ZrN [P6₃/mmc] by LDA => volume per atom 12 Å³ per atom [observed: ZrN (Fm-3m): volume 11.99 Å³/atom (diffraction)]
W₂Mo₂SSe₇ [Pm], (001) plane strained biaxially by +3% by PBE+D3(BJ) => volume per atom 20 Å³ per atom
Co₃Pd₂Ni₂ [R3m], (0001) plane strained biaxially by -1.6% by PET-OMat-S (machine-learned potential) => volume per atom 12 Å³ per atom
TaReS₂Te₂ [Imm2], (010) plane strained biaxially by +3% by PBEsol => volume per atom 23 Å³ per atom
VHfCN [P4/mmm] by MS2 => volume per atom 11 Å³ per atom
MoZr₂TiSi₈ [Amm2] by PBEsol => volume per atom 15 Å³ per atom
PdS₂ [Pbca], (010) plane strained biaxially by -0.8% by PBE+D3(BJ) => volume per atom 18 Å³ per atom [observed: unstrained PdS2 (Pbca): volume 18.99 Å³/atom (diffraction)]
CdCoMnO₄ [Pmmn] by PBE+U => volume per atom 12 Å³ per atom
zinc-blende BN, ε_[110] = -1.2%, uniaxial by PBE => volume per atom 6 Å³ per atom [observed: unstrained BN (F-43m): volume 5.91 Å³/atom (diffraction)]
PtNiGe₂ [Pmc2₁], ε_[001] = +1%, uniaxial by PBE => volume per atom 15 Å³ per atom
Zr2CSi [Pmmn] by PET-OMat-S (machine-learned potential) => volume per atom 16 Å³ per atom
La₃AlB [Pm3̄m] by PET-OMat-S (machine-learned potential) => volume per atom 30 Å³ per atom
InScZnO4 [R3m] by LAK => volume per atom 13 Å³ per atom
cubic pyrochlore Sc₂Ge₂O₇, (111) plane strained biaxially by -0.8% by MACE-MPA-0 (machine-learned potential) => volume per atom 10 Å³ per atom
AlB2-type TaB₂ [P6/mmm] by LAK => volume per atom 9 Å³ per atom [observed: volume 8.98 Å³/atom (diffraction)]
Ti₄CN₃ [Cmmm], (100) plane strained biaxially by -1% by SevenNet-l3i5 (machine-learned potential) => volume per atom 10 Å³ per atom